Calculated properties

## orthorhombic manganese iron boride MnFeB$_2$ (Amm2)
DFT-r2SCAN results
total magnetic moment per atom: 1.1 μB/atom
experiment: MnFeB2 (alloy, Pnma): saturation moment per atom 0.6816 μB (magnetometry)

## Y2ZrAs3 (I4/mmm)
DFT-HSE06 results
volume: 23 Å³ per atom

## trigonal ordered Ba$_{0.5}$Sr$_{0.5}$Ga$_2$O$_4$ (P$\bar{3}$1m)
MACE-MPA-0 (machine-learned potential) results
volume: 15 Å³ per atom

## rhombohedral GaSb$_6$P$_2$As$_5$ (R3m)
DFT-PBEsol results
remark: without LO-TO splitting
highest phonon wavenumber at q = 0 (without LO–TO splitting): 295 cm^-1

## tetragonal ordered K$_{0.5}$Rb$_{0.5}$Au (P4/mmm)
PET-OMAD-S (machine-learned potential) results
C$_{44}$: 8.77 GPa
isotropic Poisson ratio (VRH): 0.261
longitudinal acoustic velocity (polycrystalline average): 2.028 km/s
polycrystalline shear wave velocity: 1.153 km/s
Debye characteristic temperature from elastic data: 121.4 K

## trigonal AlAsSiSe (P3m1), +2% strain applied along the [11$\bar{2}$0] axis
DFT (LDA) results
calculated E$_g$^dir: 0.990 eV

## rhombohedral intermetallic TaNiCoCu$_3$ (R3m)
DFT-PBEsol results
electronic density of states near the Fermi level (within about 0.4 eV): 0.753 states/eV per atom
VRH shear modulus G: 77.84 GPa
Hill-averaged Young's modulus: 208.5 GPa
frequency of the highest optical mode at Γ in the computed cell: 435.4 cm^-1
energy of mixing ΔE$_{mix}$ (reference states: TaNiCu$_4$ and TaNiCo$_4$, both in space group F$\bar{4}$3m): 35.19 meV per atom
isotropic Poisson ratio (VRH): 0.339

## brookite TiO2 (Pbca), -0.8% uniaxial strain along [001]
PET-OMat-S+D3(BJ) (machine-learned potential) results
total energy per atom referenced to zero strain: 0.460 meV per atom
uniaxial stress (tension positive): -1.577 GPa

## BGaAlP3 (P3m1)
DFT-r2SCAN results
remark: doubtful
conduction-band effective mass: 0.35 m0

## rhombohedral Pb$_7$S$_2$Se$_2$Te$_3$ (R$\bar{3}$m)
DFT (LDA) results
remark: doubtful
reciprocal of the direction-averaged inverse hole effective mass: 0.130 m0

## TiMo3N4 (P-6m2)
PET-OMAD-S (machine-learned potential) results
VRH shear modulus G: 204.0 GPa
Hill-averaged Young's modulus: 503.9 GPa
C$_{11}$: 553.0 GPa
C$_{12}$: 181.2 GPa
C$_{13}$: 181.3 GPa
C$_{33}$: 669.5 GPa

## monoclinic nickel gallium silicide Ni$_2$Ga$_2$Si (C2/m)
DFT-r2SCAN results
electronic density of states near the Fermi level (within about 0.4 eV): 0.258 states/eV per atom
frequency of the highest optical mode at Γ in the computed cell: 379.0 cm^-1

## chalcopyrite CuInS2 (I-42d)
optB88-vdW results
remark: doubtful: it includes the strain energy of another functional's geometry
ΔH$_f$: -0.6 eV atom⁻¹
experiment: formation enthalpy -221.7 kJ/mol

## tetragonal KTlH$_2$F$_4$ (I422)
PET-MAD-S 1.6 (machine-learned potential) results
volume: 14 Å³ per atom

## hexagonal YHBrI (P6$_3$mc), +2% strain along the [0001] axis, no transverse cell relaxation
rVV10 results
remark: without LO-TO splitting
highest phonon wavenumber at q = 0 (without LO–TO splitting): 979 cm^-1

## M'-LuTaO$_4$ (P2/c)
DFT-r2SCAN results
remark: without LO-TO splitting
highest phonon wavenumber at q = 0 (without LO–TO splitting): 823 cm^-1